Calculated properties

Crystal  Symmetry  System  Functional  V/N [Å³ per atom]  measured
copper oxide CuO  P6$_{3}$/mmc  at a pressure of 2 GPa  DFT (LDA)  11  CuO (C2/c) at ambient pressure: volume 10.11 Å³/atom (diffraction)
Ge2SSe  R-3m  -  PET-MAD-S 1.6 (machine-learned potential)  21  -
cubic PbCsF$_{3}$  -  -0.5% uniaxial strain parallel to [001]  CHGNet 0.3.0+D3(BJ) (machine-learned potential)  23  unstrained PbCsF3 (Pm-3m): volume 22.12 Å³/atom (diffraction)
vanadium iron aluminum boride V$_{6}$Fe$_{4}$Al$_{2}$B  Fd$\bar{3}$m  -  DFT (PBE)  12  -
Sn$_{2}$GeSe$_{6}$  P$\bar{3}$1m  +1.2% isotropic strain within the (0001) plane  DFT (LDA)  24  -
hafnium niobium oxide Hf$_{3}$NbO$_{8}$  I$\bar{4}$2m  -  DFT (PBEsol)  11  -
platinum palladium germanide PtPdGe$_{2}$  Pmc2$_{1}$  -  PET-OMAD-S (machine-learned potential)  16  -
lead calcium titanium oxide PbCaTi$_{2}$O$_{6}$  I$\bar{4}$2m  -  DFT (r2SCAN)  12  -
indium gallium magnesium oxide InGaMgO$_{4}$  R3m  -  DFT (PBE)  12  -
potassium oxide KO  P$\bar{6}$2m  -  PET-OMat-S (machine-learned potential)  19  KO (Cmce): volume 19.10 Å³/atom (diffraction)
Nb3W3Zn4  Amm2  -1.2% biaxial strain in the (010) plane  PET-OMat-S (machine-learned potential)  16  -
Bi$_{2}$O$_{2}$Se  I4/mmm  -0.8% uniaxial strain parallel to [001]  DFT (PBEsol)  18  unstrained Bi2O2Se (I4/mmm): volume 18.49 Å³/atom (diffraction)
lead zirconium titanium oxide Pb$_{2}$ZrTiO$_{6}$  R3m  -3% uniaxial strain parallel to [0001]  DFT (PBEsol)  13  -
AuLi3  Fm-3m  -  PBE+D3(BJ)  14  volume 15.64 Å³/atom (diffraction)
Cu2CdSnO4  P-3m1  at 5 GPa  SevenNet-l3i5 (machine-learned potential)  14  -
PtS  P42/mmc  +3% biaxial strain in the (100) plane  MACE-MPA-0 (machine-learned potential)  20  unstrained PtS (P42/mmc): volume 18.36 Å³/atom (diffraction)
iridium molybdenum oxide IrMoO$_{5}$  Amm2  -1.2% isotropic strain within the (001) plane  DFT (LDA)  12  -
cubic SnO$_{2}$  Pa$\bar{3}$  at a pressure of 8 GPa  rigid-ion Morse (force field)  11  SnO2 (P42/mnm) at ambient pressure: volume 11.91 Å³/atom (diffraction)
scandium lutetium aluminum oxide ScLuAl$_{2}$O$_{6}$  P4/mmm  -  DFT (PBE)  10  -
Ru$_{2}$Co$_{5}$Ni intermetallic  P4/mmm  -  DFT (PBEsol)  11  -
M'-TaGdO$_{4}$  -  -  SevenNet-l3i5 (machine-learned potential)  13  volume 12.61 Å³/atom (diffraction)
lead calcium hafnium oxide PbCaHf$_{2}$O$_{6}$  P4/mmm  at a pressure of 6 GPa  DFT (PBE)  13  -
BaCoOSe  Cmcm  +1.2% biaxial strain in the (001) plane  PET-OMat-S (machine-learned potential)  22  -
scandium zinc indium oxide ScZnInO$_{4}$  R3m  -2.4% uniaxial strain parallel to [11$\bar{2}$0]  DFT (PBEsol)  12  -
ε-FeSi  P2$_{1}$3  -  SevenNet-l3i5 (machine-learned potential)  11  -
layered perovskite Ta$_{2}$LaRbO$_{7}$  -  +3% isotropic strain within the (110) plane  DFT (r2SCAN)  16  -
Chevrel-phase Mo$_{6}$NaSe$_{8}$  -  +2% isotropic strain within the (10$\bar{1}$0) plane  GFN1-xTB (tight binding)  21  unstrained Mo6NaSe8 (R-3): volume 20.66 Å³/atom (300 K, diffraction)
laffittite (HgAgAsS$_{3}$)  -  -  PET-OMat-S (machine-learned potential)  24  volume 21.86 Å³/atom (diffraction)
sodium cobalt tin oxide Na$_{2}$CoSn$_{2}$O$_{6}$  Fdd2  -  PBE+U  17  -
Ge2Bi2Te5  Cm  +2% biaxial strain in the (010) plane  optB88-vdW  36  -
ordered W$_{0.5}$Mo$_{0.5}$Se$_{3}$  Pmma  -  PBE+D3(BJ)  32  -
Ga$_{2}$SbCl  P$\bar{6}$m2  at a pressure of 1 GPa  DFT (LDA)  25  -